Calculated properties

InGa3AlP2As3 (space group No. 8) | DFT-r2SCAN | calculated density 4.650 g/cm³ | average distance from each atom to its closest neighbor 2.413 Å | unit cell dimension a 20.80 Å | lattice parameter b 4.010 Å | lattice parameter c 5.675 Å | ∠(a, c) of the conventional cell 105.8 degrees
Cd2HgSeTe2 (space group No. 156) | SCAN (remark: doubtful: it includes the strain energy of another functional's geometry) | formation energy -0.4 eV/atom
GaTeCl, Sn substitutional on Ga (Sn_{Ga}) in a sheet, 1 in 12 | AM05 | conduction band minimum below the vacuum level 5.1 eV
In4N3P (space group No. 215), Si substitutional on P (Si_{P}), 1 in 4 | DFT (LDA) (remark: doubtful: it includes the strain energy of another functional's geometry) | energy of substitution 2.4 eV
IrRh5 (space group No. 12), (1 0 0)-oriented surface, 6.6 Å film | DFT-PBE | work function φ 5.0 eV
CaP3 (space group No. 12) | DFT (LDA) (remark: doubtful: it includes the strain energy of another functional's geometry) | formation energy -0.7 eV/atom
orthorhombic La2Ti2O7 (space group No. 36), neutral O-site vacancy (V_{O}) (site 1 of 7), 44-atom cell | DFT-PBEsol (remark: doubtful) | net spin magnetization integrated over the cell 0.221 μB | maximum site-projected spin moment 0.040 μB
BaSrTiO4 (space group I4mm), (100) surface, 7.9 Å film | DFT-PBE (remark: doubtful: it includes the strain energy of another functional's geometry) | surface energy 0.8 J/m²
ordered Sc0.6Al0.4N (space group No. 71) | DFT-PBE | bulk elastic modulus 213 GPa
ordered Ge0.3Si0.7 (space group No. 8) | DFT-PBEsol | unit cell dimension a 6.750 Å | lattice parameter b 3.899 Å | lattice parameter c 16.04 Å
MgBe3O4 (space group No. 8) | DFT-PBE | atomic volume 8 Å³ per atom
WS2 (space group No. 194), two-dimensional crystal, 2 layers | PBE0@PBE | conduction band minimum below the vacuum level 3.3 eV; vs experiment: WS2 (R3m): electron affinity = 3.62 eV (film, 1 layer, inverse photoemission with UPS)
Ga4Al2As5Sb (space group P3m1) | DFT-PBE | unit cell dimension a 4.107 Å | lattice parameter c 20.38 Å
InAs, (110)-oriented film, about 9 Å thick, with Sb for the outermost As | HSE03 | calculated direct band gap 1.151 eV
α-GaF3, neutral interstitial Cu (Cu_{i}), 32-atom cell, Ga-rich | SevenNet-l3i5 (machine-learned potential) | energy of formation 2.6 eV
MnFe2Pt (space group Pmm2) | DFT-PBE | unit cell dimension a 3.100 Å | lattice parameter b 4.158 Å | lattice parameter c 8.335 Å
CSi3 (space group No. 156) | DFT-PBEsol | DOS near EF (about ±0.4 eV) 0.229 states/eV per atom
NbSeTe (space group No. 186), two-dimensional crystal, 3 layers | PBE+D3(BJ) | average distance from each atom to its closest neighbor 2.657 Å | vertical height h between the lowest and highest atoms 16.68 Å | avg. interlayer spacing 6.575 Å
HfTa7C5 (space group No. 160) | DFT-PBEsol | DOS near EF (about ±0.4 eV) 0.410 states/eV per atom | alloy formation enthalpy from the R-3m parent compounds Hf8C5 and Ta8C5 -11.77 meV/atom
AlGa2N3 (space group No. 42), two-dimensional crystal, 3 layers | DFT-r2SCAN | conduction band minimum below the vacuum level 3.2 eV
CdCl2 (space group No. 166), two-dimensional crystal, 2 layers | revPBE+D3(BJ) | conduction band minimum below the vacuum level 4.0 eV
Al3NP2 (space group No. 6) | MACE-MPA-0 (machine-learned potential) | formation energy -0.7 eV/atom
scheelite-type ZrGeO4, (0 0 1)-oriented surface, 5.3 Å film | DFT-HSE06 | conduction band minimum below the vacuum level 3.2 eV
Cs2SnBrI5 (space group No. 107), neutral I-site vacancy (V_{I}) (site 2 of 2), 36-atom cell, from the pure elements | DFT (LDA) (remark: doubtful: it includes the strain energy of another functional's geometry) | energy of formation 1.1 eV